Simulation summary

With vdW-DF3-opt2, we obtain for MgCd4Se5 [#82] a volume of 28 Å³/atom. Calculations on CaZrIr2 [P4/mmm] (-1.5% biaxial strain in the (001) plane) with MACE-MPA-0 (machine-learned potential) yield a volume of 19 Å³/atom. Calculations on Nb3Se [#223] with PET-OMAD-S (machine-learned potential) yield a volume of 17 Å³/atom. With PET-OMat-S (machine-learned potential), we obtain for Sc2Mn2RuSn [#12] a volume of 17 Å³/atom. Calculations on LaCN2I [P21/m] with DFT-r2SCAN yield a volume of 19 Å³/atom. With DFT (LDA), we obtain for rock-salt TiN (under biaxial strain of -2.4% in the (111) plane) a volume of 9 Å³/atom. In experiments on unstrained TiN (Fm-3m), the volume is 9.51 Å³/atom (diffraction). Calculations on ZnCd2S2Se [#44] with DFT-r2SCAN yield a volume of 24 Å³/atom. Calculations on Heusler FeCo2Sn [#225] with TM yield a volume of 13 Å³/atom. Calculations on Rh4Ni [#87] (at a pressure of 2.5 GPa) with SG4 yield a volume of 13 Å³/atom. With PET-OMat-S (machine-learned potential), we obtain for YSc2GaN4 [#65] (under biaxial strain of -0.8% in the (001) plane) a volume of 12 Å³/atom. With r2SCAN+D3(BJ)-ATM, we obtain for Mg2Zn3O5 [I4/mmm] a volume of 9 Å³/atom. Calculations on Pt2Ni2CuRu3 [#69] with DFT-HSE06 yield a volume of 13 Å³/atom. With r2SCAN+rVV10, we obtain for WMo3Se7Te [P3m1] (at 4.5 GPa) a volume of 20 Å³/atom. With SCAN, we obtain for Ca2AuCu [#225] a volume of 22 Å³/atom. Calculations on Pd3AgCu2 [#164] with WC yield a volume of 14 Å³/atom. Calculations on NaIn3P2Te2 [#115] (under biaxial strain of -1% in the (001) plane) with r2SCAN+rVV10 yield a volume of 31 Å³/atom. Calculations on CaZnO2 [#62] with DFT-r2SCAN yield a volume of 12 Å³/atom. Calculations on KNaC2N2 [C2/c] with PET-OMAD-S (machine-learned potential) yield a volume of 19 Å³/atom. Calculations on rhombohedral BiAlO3 [R3c] (+0.8% biaxial strain in the (11-20) plane) with DFT-PBEsol yield a volume of 11 Å³/atom. With r2SCAN+SOC, we obtain for LaPtGe3 [#107] (+1.5% axial strain in the [001] direction) a volume of 20 Å³/atom. Calculations on Ru2N [#58] with PET-MAD-S 1.6 (machine-learned potential) yield a volume of 12 Å³/atom. With PET-OMAD-S (machine-learned potential), we obtain for HfSi2GeO8 [#35] a volume of 9 Å³/atom. Calculations on ScBr2Cl [#1] with r2SCAN+D3(BJ) yield a volume of 29 Å³/atom. Calculations on PTaO4 [#38] with DFT-r2SCAN yield a volume of 17 Å³/atom.